DFT results

orthorhombic Li2O5Si2 [Ccc2, orthorhombic]; r2SCAN; total magnetic moment per atom: 0.0 μB per atom
triclinic S2SeTl [P1, triclinic]; strained cells' stresses (r²SCAN+rVV10); input longitudinal modulus for the AMSET calculation: 23 GPa
orthorhombic intermetallic La3Hg13 [Amm2, orthorhombic], wavelength: 350, thickness: 10; PBEsol, from the optical spectrum; intraband plasma frequency: 3.31 eV
Zr3WN6 [Ia-3]; r2SCAN; mean atomic volume: 12 Å³ per atom
orthorhombic NiO3Te [Pnma, orthorhombic], start: r²SCAN; spin-polarised G0W0@r²SCAN; energy separation from the CBM up to the lowest empty d state in one-shot GW on r2SCAN: 0.00 eV
orthorhombic calcium gallium oxide (Ca3Ga4O9) [Cmm2, orthorhombic]; HSE06; calculated direct gap Eg^dir: 4.45 eV
rhombohedral lanthanum indium sulfide (La3InS6) [R-3, rhombohedral]; r²SCAN+rVV10; crystal density: 4.31 g/cc; energy relative to competing phases: 99 meV per atom; cohesive energy: 5.40 eV atom⁻¹ [measured: La3InS6 (La3InS6 type, P21212): density 5.2 g/cm³ (single crystal, directly measured density)]
Hf2ZrCo2Si3 [Cmcm]; r2SCAN; middle principal plasma frequency normalised by the highest: 0.92; fraction of incident solar radiation absorbed by a flat surface: 49 %; light transmittance τv of a layer of thickness 10 nm under daylight illumination: 26 %; −ε′/ε″ (633 nm): 0.00; reflectivity at 633 nm: 49 %; absolute reflectance anisotropy between polarizations at 633 nm: 8 points
rhombohedral K2O3Sn2; r²SCAN+rVV10; calculated band gap: 1.2 eV
CaBi2O6 [P-31m]; r2SCAN; κph,a (300 K, r2SCAN BTE): 8.21 W/mK; b-axis lattice thermal conductivity at room temperature from the Boltzmann transport equation with r2SCAN: 8.21 W/mK; r2SCAN BTE lattice thermal conductivity along c at room temperature: 3.73 W/mK; cutoff MFP giving half of the total lattice thermal conductivity at room temperature by the BTE with the r2SCAN meta-GGA: 35.6 nm; average LTC at room temperature excluding isotope scattering, from r2SCAN Boltzmann transport calculations: 6.74 W/mK; relative weight of four-phonon processes in the scattering of heat-conducting phonons at room temperature (r2SCAN Boltzmann transport): 4.3 %
tusionite (B2MnO6Sn); r²SCAN+U; crystal density: 4.77 g/cc; energy relative to competing phases: -22 meV per atom [measured: density 4.73 g/cm³ (tusionite, dolomite type, measured specific gravity)]
cubic intermetallic Ti3Zn [Pm-3m, cubic]; r2SCAN; ΔEf: -0.1 eV atom⁻¹
orthorhombic N2OSi2 [Cmc21, orthorhombic], (221)-oriented surface; r²SCAN+rVV10 (remark: may be polar); E_surf: 2.8 J m⁻²
V4Zn5 [I4/mmm], (310) surface; r2SCAN; E_surf: 1.9 J m⁻²
orthorhombic AsScTe [Pnma, orthorhombic], (101)-oriented surface; r²SCAN+rVV10; IP: 4.4 eV
Sr3CdIrO6 [R-3c]; Meep, on r²SCAN with the gap of HSE06; wire-grid polarizer extinction ratio at 248 nm: 7.7 dB; wire grid polarizer transmission (248 nm): 73 %
matlockite-type BaBrF [P4/nmm, tetragonal]; r2SCAN; rigidity modulus: 19 GPa; Young's modulus E: 50 GPa
tetragonal intermetallic CsAu2Sn2 [I4/mmm, tetragonal], (001)-oriented surface; r2SCAN; E_surf: 0.1 J m⁻²
cubic intermetallic Fe3Ni12Zn [Im-3m, cubic]; r2SCAN; bulk modulus K: 205 GPa
guanajuatite (Bi2Se3); r²SCAN+rVV10; crystal density: 7.65 g/cc; energy relative to competing phases: 11 meV per atom; cohesive energy: 3.07 eV atom⁻¹ [measured: Bi2Se3 (R-3m): density 7.51 g/cm³ (298 K), cohesive energy 2.62 eV per atom (heats of formation)]
orthorhombic cesium ruthenium oxide (Cs2RuO4) [Pnma, orthorhombic]; HSE06; calculated direct gap Eg^dir: 2.68 eV
orthorhombic cesium magnesium telluride (Cs2Mg3Te4) [Ibam, orthorhombic]; r²SCAN+rVV10 with independent particles and HSE06's gap; Abbe no.: 13.7; polarization anisotropy of the absorption onset: 0.06 eV; ion-clamped dielectric constant within the independent-particle approximation (IPA): 4.76; photovoltaic efficiency limit for an absorber thickness of 500 nm: 0.3 %; α(589 nm): 0.00 per μm
orthorhombic AsCd2I [Pna21, orthorhombic]; HSE06; calculated direct gap Eg^dir: 1.52 eV
trigonal intermetallic ScPt2In2 [P-3m1, trigonal], (11-20)-oriented surface; r²SCAN+rVV10; E_surf: 1.5 J m⁻²
triclinic AsO10V3 [P-1, triclinic]; r²SCAN+U; bulk modulus K: 25 GPa
bcc Fe [Im-3m, cubic]; r²SCAN+rVV10; rigidity modulus: 69 GPa; Young's modulus E: 184 GPa [measured: shear modulus 81.4 GPa (polycrystal, 293 K, soft), Young's modulus 200 GPa (α)]
rhombohedral NSY2 [R-3m, rhombohedral]; HSE06; mean free path above which phonons carry half of the heat at room temperature (Boltzmann transport, HSE06): 63.9 nm; four-phonon scattering fraction for heat-carrying phonons at room temperature (BTE, HSE06): 9.2 %
Zr3Al3C [Fd-3m]; PBEsol; ρ(300 K): 145 μΩ cm
chalcopyrite As2SiZn [I-42d, tetragonal]; HSE06; BTE-calculated a-axis lattice thermal conductivity κL at room temperature at the HSE06 level: 21.18 W/mK; lattice thermal conductivity along the b axis at room temperature from the Boltzmann transport equation with HSE06: 21.18 W/mK; lattice thermal conductivity along the c axis at room temperature (BTE, HSE06): 20.76 W/mK; mean free path above which phonons carry half of the heat at room temperature (Boltzmann transport, HSE06): 268.2 nm; average isotopically pure lattice thermal conductivity at room temperature (BTE, HSE06): 21.84 W/mK; four-phonon scattering fraction for heat-carrying phonons at room temperature (BTE, HSE06): 9.3 % [measured: thermal conductivity 0.14 W/(cm K) (300 K)]
tetragonal CdGePo4Tl2 [I-42m, tetragonal]; r²SCAN+rVV10; crystal density: 8.92 g/cc; energy relative to competing phases: -6 meV per atom; cohesive energy: 2.68 eV atom⁻¹
Sr3Fe3NbSi2O14 [P321]; r²SCAN+U (remark: the magnetic order is undecided); highest magnetic moment on any atom: 3.82 Bohr magnetons; magnetic polarization J: 0.19 T; energy change from FM to the most stable non-FM ordering: -24 meV per magnetic atom [measured: ordered moment 3.87 μB (for Fe, 1.8 K, neutron powder diffraction)]
monoclinic Cu2Se2SnTe2Zn [C2, monoclinic]; Boltzmann equation in r²SCAN; wave-like tunneling fraction of the lattice thermal conductivity at room temperature calculated with r2SCAN: 1.55 %; mean phonon Γ/ω (r2SCAN, 300 K): 1.9 %